{"formula": "W₂MgBaO₈", "sg": "I4̄m2, No. 119", "xc": "HSE06 hybrid DFT", "theoretical smallest valence-to-conduction band gap at the same k-point [eV]": 5.641}
{"formula": "SeOCl2", "sg": "P21/m", "xc": "HSE06+D3", "theoretical smallest valence-to-conduction band gap at the same k-point [eV]": 4.723}
{"formula": "AlLuY₂O₆", "sg": "R3̄, No. 148", "xc": "HSE06 hybrid DFT", "theoretical smallest valence-to-conduction band gap at the same k-point [eV]": 5.848}
{"formula": "Be₄Ra₂AsP₃", "sg": "Amm2, No. 38", "xc": "r2SCAN meta-GGA", "theoretical smallest valence-to-conduction band gap at the same k-point [eV]": 0.837}
{"formula": "TaHfScO₆", "sg": "P4₂nm, No. 102", "case": "uniaxial strain ε = +3% along [100]", "xc": "CAM-B3LYP", "theoretical smallest valence-to-conduction band gap at the same k-point [eV]": 8.364}
{"formula": "Al₂Ga₂P₃As", "sg": "Pmm2, No. 25", "xc": "HSE06 hybrid DFT", "theoretical smallest valence-to-conduction band gap at the same k-point [eV]": 2.243}
{"formula": "Ga₄PAs₃", "sg": "I4̄2m, No. 121", "xc": "ωB97X", "theoretical smallest valence-to-conduction band gap at the same k-point [eV]": 5.685, "measured": "Ga4PAs3 (alloy, F-43m): band gap = 1.72 eV (film, photoluminescence)"}
{"formula": "monoclinic hafnium oxide", "sg": "P2₁/c, No. 14", "case": "+2% biaxial (010) strain at constant perpendicular cell length", "xc": "DD-PBE0", "theoretical smallest valence-to-conduction band gap at the same k-point [eV]": 6.091, "measured": "unstrained HfO2 (monoclinic, P21/c): smallest direct gap = 5.61 eV (powder, 300 K, diffuse reflectance)"}
{"formula": "Ga6Se5S", "sg": "P3m1", "case": "+0.8% uniaxial strain along [1-100]", "xc": "M11", "theoretical smallest valence-to-conduction band gap at the same k-point [eV]": 6.137}
{"formula": "Ga₃ScZn₂O₈", "sg": "R3̄m, No. 166", "case": "lattice fixed to that of Zn₂AlGa₃O₈", "xc": "M06-SX", "theoretical smallest valence-to-conduction band gap at the same k-point [eV]": 5.303}
{"formula": "Cd₃Mg₃S₄Te₂", "sg": "P3m1, No. 156", "case": "lattice fixed to that of Mg₃Zn₃S₄Te₂", "xc": "HSE06 hybrid DFT", "theoretical smallest valence-to-conduction band gap at the same k-point [eV]": 1.427}
{"formula": "tetragonal PbTiO3", "sg": "P4mm", "case": "+1.5% shear strain between [110] and [001]", "xc": "HSE06 hybrid DFT", "theoretical smallest valence-to-conduction band gap at the same k-point [eV]": 3.961, "E_strain [meV/atom]": 0.416, "shear stress σs [GPa]": 0.651}
{"formula": "SnAlCuSe₄", "sg": "I4̄, No. 82", "case": "(001) biaxial strain, ε = -1%", "xc": "r2SCAN meta-GGA", "theoretical smallest valence-to-conduction band gap at the same k-point [eV]": 0.935}
{"formula": "Al₅GaP₅As", "sg": "Cm, No. 8", "case": "external pressure of 3 GPa", "xc": "TASK", "theoretical smallest valence-to-conduction band gap at the same k-point [eV]": 2.690}
{"formula": "HfAg₂BaSe₃S", "sg": "P1, No. 1", "xc": "DD-RSH-CAM", "theoretical smallest valence-to-conduction band gap at the same k-point [eV]": 2.580}
{"formula": "chalcopyrite-type zinc tin phosphide", "case": "(100) biaxial strain, ε = +0.8%", "xc": "DD-r²SCANH+SOC", "theoretical smallest valence-to-conduction band gap at the same k-point [eV]": 1.601, "measured": "unstrained ZnSnP2 (chalcopyrite, I-42d): band gap = 1.45 eV"}
{"formula": "Zr₂Ag₄Se₃S₃", "sg": "Cm, No. 8", "xc": "HSE06 hybrid DFT", "theoretical smallest valence-to-conduction band gap at the same k-point [eV]": 1.674, "hole conductivity effective mass (directional harmonic mean) [m₀]": 0.787}
{"formula": "TlBa₂AgI₆", "sg": "R3, No. 146", "xc": "r²SCAN+D4", "theoretical smallest valence-to-conduction band gap at the same k-point [eV]": 3.340}
{"formula": "ClF", "sg": "P21/c", "xc": "HSE06+D3", "theoretical smallest valence-to-conduction band gap at the same k-point [eV]": 4.400}
{"formula": "Tl₂Ag₂S₃Se", "sg": "C2, No. 5", "xc": "AK13", "theoretical smallest valence-to-conduction band gap at the same k-point [eV]": 0.217}
{"formula": "AsFCl₂", "sg": "Cm, No. 8", "xc": "DD-RSH-CAM", "theoretical smallest valence-to-conduction band gap at the same k-point [eV]": 6.419}
{"formula": "LaNaOTe", "sg": "P4/nmm", "case": "on the lattice of LaNaOSe", "xc": "DD-RSH-CAM+SOC", "theoretical smallest valence-to-conduction band gap at the same k-point [eV]": 3.350}
{"formula": "Sn2OFBr", "sg": "Cmme", "case": "+3.6% shear strain between [010] and [001]", "xc": "DSH", "theoretical smallest valence-to-conduction band gap at the same k-point [eV]": 3.103}
{"formula": "pyrochlore scandium disilicate", "case": "external pressure of 8 GPa", "xc": "HSE06 hybrid DFT", "theoretical smallest valence-to-conduction band gap at the same k-point [eV]": 5.891}
{"formula": "TlSe-type GaInTe₂", "case": "(110) biaxial strain, ε = +2%", "xc": "HISS", "theoretical smallest valence-to-conduction band gap at the same k-point [eV]": 0.430, "E_strain [meV/atom]": 4.390, "average in-plane normal stress (+ tensile, − compressive) [GPa]": 1.106}
{"formula": "Ac₄N₂Se₃", "sg": "C2/m, No. 12", "case": "lattice fixed to that of Ac₄N₂S₃", "xc": "DFT (PBEsol)", "theoretical smallest valence-to-conduction band gap at the same k-point [eV]": 1.250}
{"formula": "Mg₃CdS₃Se", "sg": "Pmm2, No. 25", "xc": "r²SCAN0", "theoretical smallest valence-to-conduction band gap at the same k-point [eV]": 4.473}
{"formula": "BeGaAlTe4", "sg": "I-4", "case": "-0.8% biaxial strain in the (001) plane", "xc": "evGW0@r²SCAN", "theoretical smallest valence-to-conduction band gap at the same k-point [eV]": 2.634}
{"formula": "wurtzite ZnTe", "sg": "P63mc", "case": "+1.5% biaxial strain in the (10-10) plane", "xc": "optB88-vdW", "theoretical smallest valence-to-conduction band gap at the same k-point [eV]": 0.821, "measured": "ZnTe (P63mc): band gap = 2.3 eV (nanostructure, micro-photoluminescence of single nanowires at room temperature)"}
{"formula": "HfRb₂BrI₅", "sg": "I4mm, No. 107", "case": "lattice fixed to that of Cs₂HfBrI₅", "xc": "TASK", "theoretical smallest valence-to-conduction band gap at the same k-point [eV]": 3.193}
{"formula": "CN", "sg": "Pnnm, No. 58", "case": "(010) biaxial strain, ε = -3%", "xc": "HISS", "theoretical smallest valence-to-conduction band gap at the same k-point [eV]": 7.582, "E_strain [meV/atom]": 40.14, "average in-plane normal stress (+ tensile, − compressive) [GPa]": -37.33}
{"formula": "SnFBr", "sg": "P4/nmm", "xc": "HSE06 hybrid DFT", "theoretical smallest valence-to-conduction band gap at the same k-point [eV]": 3.364}